Calculated properties

With r2SCAN, we obtain for CdPb7Te8 (space group Pmmm) an enthalpy of formation of -0.5 eV/atom.
With LDA, we obtain for Al4Ga3InSb8 (space group R3m) (remark: doubtful: it includes the strain energy of another functional's geometry) an enthalpy of formation of -0.1 eV/atom.
Calculations on CaPd2Ga3 (space group P6/mmm) with r2SCAN yield an enthalpy of formation of -0.7 eV/atom.
With LDA, we obtain for TiBa2GeO6 (space group Fm-3m) an enthalpy of formation of -3.1 eV/atom.
Calculations on cesium orthoborate (space group P6_3/m) with MACE-MPA-0+D3(BJ) (machine-learned potential) yield an enthalpy of formation of -2.1 eV/atom.
Calculations on Mg2BaPAs (space group P3m1) with WC yield an enthalpy of formation of -1.0 eV/atom.
With r2SCAN+D3(BJ), we obtain for GaAlIn2O6 (space group Cm) an enthalpy of formation of -2.2 eV/atom.
Calculations on PdHf (space group Cmcm) with WC (remark: doubtful: it includes the strain energy of another functional's geometry) yield an enthalpy of formation of -0.7 eV/atom. Experiment gives PdHf (Cmcm) a formation enthalpy of -134.8 kJ/mol (high-temperature mixing calorimetry at 1400 K).
Calculations on ordered ZnS0.5Se0.5 (space group I-42d) with r2SCAN yield an enthalpy of formation of -0.9 eV/atom.
With rSCAN, we obtain for BeAg2Br4 (space group I-42m) (remark: doubtful: it includes the strain energy of another functional's geometry) an enthalpy of formation of -0.8 eV/atom.
With PBEsol, we obtain for MoFe2Rh (space group I4/mmm) an enthalpy of formation of 0.0 eV/atom.
Calculations on K2TeBr4 (space group I4/mmm) with BEEF-vdW yield an enthalpy of formation of -1.3 eV/atom.
With HSE06, we obtain for MgTiAuLi (space group F-43m) (remark: doubtful: it includes the strain energy of another functional's geometry) an enthalpy of formation of -0.3 eV/atom.
Calculations on cubic gallium nitride with r2SCAN+D3(BJ) (remark: doubtful: it includes the strain energy of another functional's geometry) yield an enthalpy of formation of -0.6 eV/atom. In experiments on GaN (P63mc), the formation enthalpy is -37.7 kcal/mol (N2 equilibrium pressure).
Calculations on Al4Ag3CuTa4 (space group P2/m) with MACE-MPA-0 (machine-learned potential) yield an enthalpy of formation of 0.0 eV/atom.
Calculations on Y4Pt3Pd (space group P4/mmm) with rMS-RPBEl yield an enthalpy of formation of -1.1 eV/atom.
With PBEsol, we obtain for W2Zr2C3 (space group R-3m) an enthalpy of formation of -0.6 eV/atom.
Calculations on MoZrSe3Te (space group P3m1) with r2SCAN+rVV10 yield an enthalpy of formation of -0.8 eV/atom.
With HSE06, we obtain for MoZr2CN (space group C2) an enthalpy of formation of -0.9 eV/atom.
Calculations on Ga6RhLa (space group P4/mmm) with PBEsol yield an enthalpy of formation of -0.6 eV/atom.
With vdW-DF2, we obtain for Zn6S3Se2Te (space group R3m) (remark: doubtful: it includes the strain energy of another functional's geometry) an enthalpy of formation of -0.8 eV/atom.
With HSE06, we obtain for PtCuTiMg (space group F-43m) (remark: doubtful: it includes the strain energy of another functional's geometry) an enthalpy of formation of -0.6 eV/atom.
Calculations on Sr2PtCu (space group R3m) with PBEsol yield an enthalpy of formation of -0.4 eV/atom.
With rSCAN, we obtain for Ag3Al2GaSe6 (space group P31m) (remark: doubtful: it includes the strain energy of another functional's geometry) an enthalpy of formation of -0.6 eV/atom.